First-principles data

DFT (PBEsol) run on Mg1 O3 Zn2 (Cm), Al at the Zn position (site 1 of 4), 1 in 12 finished: calculated widest band gap in the vicinity of the Fermi level = 1.506 eV, calculated gap between the highest occupied and lowest unoccupied levels = 0.000 eV [experimental value: Mg1 O3 Zn2 (alloy, P63mc): band gap = 3.99 eV (film, optical transmission)]
PBE+SOC run on KI (Pm-3m), (110) surface, 9.2 Å film finished: electron affinity χ = 1.54 eV [experimental value: KI (Fm-3m): electron affinity = 1.1 eV]
DFT (PBEsol) run on Co1 P1 (100) (Pnma), 10.0 Å film finished: calculated energy band gap = 0.00 eV
revPBE run on TaSe2, Sb substituting for Ta in a sheet, 14.3% Sb finished: work function φ = 5.29 eV
DFT (r2SCAN) run on B2 FeRh (110) (Pm3̄m), 10.5 Å film finished: electronic density of states near the Fermi level (within about 0.2 eV) = 0.570 states/eV per atom, near-EF spin polarization = -69.87 %, highest spin magnetic moment among all atomic sites = 3.405 μ_B
DFT (LDA) run on ordered Sc₀.₅Al₀.₅N (110) (P4/mmm), 8.5 Å film finished: mean nearest-neighbour distance = 2.049 Å, geometric slab thickness excluding atomic radii = 6.500 Å, shortest interatomic distance = 1.956 Å
DFT (r2SCAN) run on HfTe2 (Fd-3m), (001) surface, 11.3 Å film finished: valence band maximum below the vacuum level = 5.31 eV
DFT (r2SCAN) run on Li3Ag (Fm-3m), (110) surface, 11.3 Å film finished: work function φ = 3.26 eV